Computed values

## Sr5Mn5O13 (space group P4/m)
r²SCAN results
volume: 12.2 Å³/atom
lab value: volume 12.29 Å³/atom (293 K, diffraction)

## orthorhombic Cd$_{3}$Zn$_{2}$Se$_{4}$S (space group Imm2)
r²SCAN results
electronic permittivity by r2SCAN: 6.29

## L21 PrAg₂In
r²SCAN results
formation energy: -0.41 eV/atom

## tetragonal LiTi$_{4}$N$_{4}$(310) slab (space group I4/m)
r²SCAN results
work function: 2.96 eV

## triclinic Bi$_{6}$Ti$_{3}$WO$_{18}$ (space group P1)
r²SCAN results
depth of the self-trapped hole's level: 1.07 eV
hole self-trapping energy: 0.42 eV

## orthorhombic HgZn$_{2}$Te$_{3}$ (space group Imm2)
r2SCAN+rVV10 results
volume: 30.1 Å³/atom

## tetragonal HfTi$_{2}$Al$_{4}$ (space group I4/mmm)
r2SCAN, from the Fermi surface results
mean plasma frequency: 3.24 eV

## Cr2Rh4C (space group P-3m1)
r²SCAN results
magnetic moment: 0.00 μB/atom

## FeSi-type OsSi (space group P2$_{1}$3)
r2SCANh results
calculated band gap: 1.10 eV
lab value: band gap 0.34 eV (cubic)

## monoclinic Ni$_{2}$Ge$_{3}$O$_{8}$(100) slab (space group C2/m)
the study of adsorption in HSE06+D4 (starting from r2SCAN's structures) results
adsorption energy of CO by HSE06+D4: -0.62 eV

## Sr2NiUO6 (space group P21/c)
r2SCAN+U results
energy of a vacancy of O in a face: 2.86 eV

## tetragonal SrHfO$_{3}$(112) slab
r²SCAN results
surface energy: 1.51 J/m2